How well do first-principles methods describe C2H11N9O8 (Cc)?

### Volume
| source | value | notes |
|---|---|---|
| experiment | 9.11 Å³/atom | 100 K, diffraction |
| r2SCAN+rVV10 | 8.66 Å³/atom | calculated |